Computed values

PET-OMat-S (machine-learned potential) run on zirconium hafnium aluminum nitride (Zr₄HfAlN₆) (space group C2/m) finished: volume per atom = 13 A^3/atom
DFT (r2SCAN) run on Ag-Zn-In compound Ag₂Zn₃In₃ (space group R32), lattice fixed to that of Ag₂Zn₃Al₃ finished: DOS within ~0.2 eV of E_F = 0.138 states/eV per atom
DFT (PBEsol) run on Pt-In compound Pt₂In (space group P6₃/mmc), at p = 10 GPa finished: volume per atom = 16 A^3/atom
TASK run on SrSiO3 (space group Pm-3m), -1% biaxial strain in the (001) plane (remark: doubtful) finished: orientationally averaged effective hole mass (harmonic average) = 1.007 m₀
DFT (r2SCAN) run on Sr₂CoB₂O₆ (space group C2/m) (remark: doubtful: it includes the strain energy of another functional's geometry) finished: E_form = -2.7 eV per atom
DFT (PBEsol) run on magnesium copper indium telluride (MgCuInTe₃) (space group Cm) finished: orientationally averaged effective hole mass (harmonic average) = 0.200 m₀, Hill-averaged shear modulus G_H = 16.52 GPa, Hill Young's modulus E_H = 44.14 GPa, ν_H = 0.336, longitudinal wave velocity of the polycrystalline aggregate = 3.567 km s⁻¹
DFT (LDA) run on manganese germanide (Mn₃Ge) (space group Pm3̄m), uud spin arrangement finished: net magnetization = 0.3 μB/atom [expt.: Mn3Ge (D0_22, I4/mmm): saturation moment per atom = 0.23 μB (298 K, composition Mn3.4Ge)]
hybrid DFT (HSE06) run on lanthanum chromium hydride (LaCrH₆) (space group R3̄m) (remark: not the ground state) finished: E_form = -0.3 eV per atom
DFT (PBEsol) run on VPO₅ (space group P4₂/mbc), uniaxial [001] strain of +2% (remark: without LO-TO splitting) finished: highest-frequency Γ mode without LO–TO splitting = 1179 cm-1
rev-vdW-DF2 run on TiMo₃Se₆Te₂ (space group Imm2), +2.25% biaxial strain parallel to (010), zero out-of-plane strain finished: DOS within ~0.4 eV of E_F = 0.452 states/eV per atom, strain energy = 11.18 meV per atom, average in-plane stress (tensile positive) = 3.659 GPa
DFT (PBEsol) run on NiAg8In5 (space group Amm2), -1.5% biaxial strain in the (001) plane finished: DOS within ~0.4 eV of E_F = 0.326 states/eV per atom, strain energy = 3.671 meV per atom, average in-plane stress (tensile positive) = -2.254 GPa
evGW0@r2SCAN run on sodium tantalum fluoride (Na₃TaF₈) (space group C2/c) finished: calculated band-gap energy = 10.0 eV
DFT (r2SCAN) run on KBe2BO3F2 (space group R-3c) finished: unit-cell parameter a = 4.430 Å, lattice parameter c = 36.86 Å, theoretical density = 2.448 g/cm^3, mean nearest-neighbour distance = 1.591 Å, minimum pair distance r_min around Be sites = 1.523 Å [expt.: a = 4.422, c = 37.524 Å (298 K, diffraction); KBe2BO3F2 (R32): density = 2.4 g/cm³ (single crystal)]
DFT (r2SCAN) run on Ge (space group P63/mmc) finished: DOS within ~0.2 eV of E_F = 0.431 states/eV per atom, Fermi velocity averaged over the Fermi surface = 13.11 10⁵ m/s
hybrid DFT (HSE06) run on CaCu2O3 (space group Pmmn) finished: volume per atom = 12 A^3/atom
r2SCAN+D3(BJ) run on C₆H₅BrN₂ (space group P1̄) finished: B_0 = 11 GPa
hybrid DFT (HSE06) run on yttrium scandium oxide (Y₂Sc₂O) (space group P4/mmm), at p = 8 GPa finished: calculated band-gap energy = 0.0 eV
HSE06+D3(BJ) run on Nb₂SiSTe (space group P3m1) (remark: doubtful: it includes the strain energy of another functional's geometry) finished: E_form = -0.6 eV per atom
hybrid DFT (HSE06) run on H₄MnAs₃NS₆ (space group R3), +2.25% biaxial strain parallel to (0001), zero out-of-plane strain finished: mean nearest-neighbour distance = 1.847 Å, minimum first-shell distance around As = 2.181 Å, maximum distance from As to its first-shell neighbors = 2.324 Å
rev-vdW-DF2 run on ordered Ta₂Se₀.₂₅S₀.₇₅ (space group I4mm), at p = 6 GPa finished: DOS within ~0.4 eV of E_F = 0.510 states/eV per atom
DFT (PBEsol) run on Mn2CoAl3 (space group P4/mmm) (remark: without LO-TO splitting) finished: highest-frequency Γ mode without LO–TO splitting = 377 cm-1
DFT (r2SCAN) run on Ba-Sr-Hg compound BaSr₂Hg₄ (space group Immm), -4.5% equibiaxial strain in (001) finished: unit-cell parameter a = 4.118 Å, lattice parameter b = 4.805 Å, lattice parameter c = 22.37 Å, theoretical density = 8.364 g/cm^3, mean nearest-neighbour distance = 3.158 Å, minimum first-shell distance around Ba = 3.514 Å
MS-B86bl run on C3Br5AuClN (space group P21/m) (remark: doubtful: the cell's symmetry or starting geometry may have kept it from a lower structure) finished: conduction-band effective mass = 1.59 m₀
DFT (LDA) run on ZnGa₂GeO₆ (space group P6̄m2) finished: volume per atom = 10 A^3/atom
DFT (r2SCAN) run on CaFeTeO₆ (space group P312), parallel magnetic moments (remark: doubtful: the cell isn't fully relaxed) finished: net magnetization = 0.2 μB/atom
DFT (LDA) run on C₂₀H₁₂N₄S₄ (space group C2/c), at p = 3 GPa finished: volume per atom = 9 A^3/atom [expt.: C20H12N4S4 (C2/c) at ambient pressure: volume = 11.37 Å³/atom (293 K, diffraction)]
r2SCAN+D3(BJ)-ATM run on gold bismuth sulfide (AuBiS) (space group P1) (remark: doubtful: the cell's symmetry or starting geometry may have kept it from a lower structure) finished: E_form = 0.0 eV per atom
DFT (r2SCAN) run on PtNi15 (space group P-6m2) finished: net magnetization = 0.7 μB/atom
HSEsol run on Zr₂Ru₃CoSi₂Ge (space group Amm2) finished: calculated band-gap energy = 0.0 eV
hybrid DFT (HSE06) run on K2SiAs2 (space group Ibam) finished: calculated band-gap energy = 1.7 eV
DFT (PBEsol) run on Li-Sn compound Li₃Sn (space group Fm3̄m) finished: B_0 = 31 GPa
DFT (PBEsol) run on lanthanum manganese palladium phosphide (La₂MnPd₃P₄) (space group P4̄m2) (remark: not the ground state) finished: lowest optical phonon frequency at Γ (imaginary shown as negative) = 77.33 cm-1